Simulation summary

| Formula | Symmetry | Theory | Remark | Result | measured |
|---|---|---|---|---|---|
| Sr4SbP2 | I-42d, No. 122 | r²SCAN+rVV10 | - | DOS(E_F) (with SOC) 0.79 per eV per atom | - |
| HfZrMo | I4mm, No. 107 | DFT (r2SCAN) | - | real part of the dielectric constant at a wavelength of 633 nm 3.0; ε″(633 nm) 17 | - |
| ordered Zr0.5Ti0.5O2 | I4_1md, No. 109 | DFT (r2SCAN) | - | rigidity modulus 100 GPa; E-modulus 262 GPa; Poisson's ratio (μ) 0.30; mass density 4.84 g/cm^3; modulus of hydrostatic compression 218 GPa; A^U 2.0 | Zr0.5Ti0.5O2 (alloy, Pbcn): Young's modulus 161 GPa (impulse excitation on ceramics of several porosities); Zr0.5Ti0.5O2 (columbite-type (alpha-PbO2), disordered cations, Pbcn): bulk modulus 144 GPa (ceramic, 300 K, high-pressure x-ray diffraction); Zr0.5Ti0.5O2 (orthorhombic, Pbcn): density 5.15 g/cm³ (theoretical density from unit cell) |
| ScCo6Al5 | Cmmm, No. 65 | DFT (r2SCAN) | - | calculated VBM–CBM gap 0.00 eV | - |
| Li2Tl3InBr6 | C2/m, No. 12 | r²SCAN+rVV10 | - | formation enthalpy -1.12 eV/atom | - |
| Mg6GaBi | Amm2, No. 38 | DFT (r2SCAN) | - | average Bader volume per Mg atom 11.2 Å3; average Bader volume per Ga atom 42.9 Å3; average Bader volume per Bi atom 49.7 Å3 | - |
| Mg5RhIr2 | Pbam, No. 55 | DFT (r2SCAN) | - | real part of the dielectric constant at a wavelength of 633 nm -7.3; ε″(633 nm) 19 | - |
| hafnium diarsenide | Pnma, No. 62 | DFT (r2SCAN) | metallic, and in good metals electrons carry most of the heat | B/G 1.51; speed of longitudinal sound waves 4.86 km s⁻¹; transverse sound velocity 2.88 km s⁻¹; average sound velocity 3.19 km s⁻¹; θ_Debye 358 K; κ_min 0.84 W/(m·K) | - |
| Ta2NbMo | F-43m, No. 216 | DFT (r2SCAN) | - | imaginary part of the dielectric constant due to interband transitions at 0.5 eV 48; imaginary part of the dielectric constant due to interband transitions at 0.75 eV 18; imaginary part of the dielectric constant due to interband transitions at 1 eV 8.9; imaginary part of the dielectric constant due to interband transitions at 1.25 eV 10; imaginary part of the dielectric constant due to interband transitions at 1.5 eV 15; imaginary part of the dielectric constant due to interband transitions at 2 eV 18 | - |
| Hf3Rh2Al3 | P-62m, No. 189 | DFT (r2SCAN) | - | ρλ along the worst axis 28.8 ×10⁻¹⁶ Ω m² | - |
| C6H4ClN3O4 | P21 | hybrid DFT (HSE06) | - | calculated direct band gap 3.05 eV; calculated band gap including spin-orbit coupling 2.97 eV | - |
| Mg3Ag4Al2 | C2/m, No. 12 | DFT (r2SCAN) | - | Ag 4d contribution to N(E_F) in states per eV per Ag atom 0.038; Al 3p contribution to N(E_F) in states per eV per Al atom 0.42 | - |
| CaMg5Au2 | Immm, No. 71 | DFT (r2SCAN) | - | lightness in the CIE L*a*b* color space 90; color coordinate a* 0.00; CIELAB b* (+ yellow, − blue) 3; chroma C* 3 | - |
| BaTiOF4 | Pbcm | DFT (r2SCAN) | - | n(Ba 5p) per atom summed over filled states 6.0; DOS-weighted average of E − E_VBM over occupied Ba 5p states -9.39 eV; n(Ti 3d) per atom summed over filled states 1.8; DOS-weighted average of E − E_VBM over occupied Ti 3d states -3.14 eV; n(O 2p) per atom summed over filled states 4.9; DOS-weighted average of E − E_VBM over occupied O 2p states -1.52 eV | - |
| BaGdO3 | Imma | DFT (r2SCAN) | - | EFG tensor eigenvalue V_zz for Ba -6.46 ×10²¹ V/m²; EFG asymmetry parameter η at the Ba site 0.65; unsigned quadrupole coupling constant (QCC) of Ba 36.9 MHz; highest NQR transition frequency for Ba 19.7 MHz; EFG tensor eigenvalue V_zz for Gd -3.77 ×10²¹ V/m²; EFG asymmetry parameter η at the Gd site 0.36 | - |
| MnNi5Zn6 | Immm, No. 71 | DFT (r2SCAN) | - | volume dependence of the magnetic moment, ∂ln m/∂ln V 0.64; modulus of hydrostatic compression 152 GPa | - |
| Ca2Pd3AuIn2 | P3m1, No. 156 | DFT (r2SCAN) | metallic, and in good metals electrons carry most of the heat | B/G 2.78; speed of longitudinal sound waves 3.76 km s⁻¹; transverse sound velocity 1.86 km s⁻¹; average sound velocity 2.08 km s⁻¹; θ_Debye 225 K; κ_min 0.55 W/(m·K) | - |
| Ag5ZnGa | P4/mmm, No. 123 | DFT (r2SCAN) | - | intraband plasma frequency 7.79 eV; root-mean-square Fermi velocity 11.0 ×10⁵ m/s; ρ_0 × λ 9.44 ×10⁻¹⁶ Ω m²; plasma frequency along the direction where it is lowest 7.39 eV; max. plasma freq. 7.98 eV; ρ × λ (best axis) 8.86 ×10⁻¹⁶ Ω m² | - |
| PmRhTeO6 | P-31c, No. 163 | r²SCAN shifted to the HSE06 gap | 4f levels left out | direct absorption onset at α = 1 μm⁻¹ 4.18 eV; calculated absorption onset energy minus bandgap 0.14 eV; direct absorption onset at α = 10 μm⁻¹ 4.40 eV; direct absorption coefficient at 589 nm 0.00 per μm; ideal solar cell efficiency for a 0.5 μm thick absorber with direct absorption only 0.0 % | - |
| Cr3Al | Immm | hybrid DFT (HSE06) | HSE06's gap comes out well under the semilocal one, so its electrons may have settled in another state | calculated VBM–CBM gap 0.00 eV | - |
| CoSc7I12 | R-3, No. 148 | r²SCAN+rVV10 | - | NN Co–Sc separation 2.42 Å; NN Sc–I separation 2.89 Å | - |
| SrCaCuGa | Amm2, No. 38 | DFT (r2SCAN) | - | bulk modulus B_0 36 GPa | - |
| C20H17F5N2O2 | P1 | r²SCAN+rVV10 | - | average partial charge on carbon by Bader partitioning 0.37 e; average partial charge on hydrogen by Bader partitioning 0.05 e; average partial charge on oxygen by Bader partitioning -1.16 e; average partial charge on nitrogen by Bader partitioning -1.30 e; average partial charge on fluorine by Bader partitioning -0.67 e | - |
| Ba2MnUO6 | Fm-3m | hybrid DFT (HSE06) | - | maximum absolute site-projected moment within Mn spheres 4.19 Bohr magnetons; maximum absolute site-projected moment within U spheres 0.18 Bohr magnetons | - |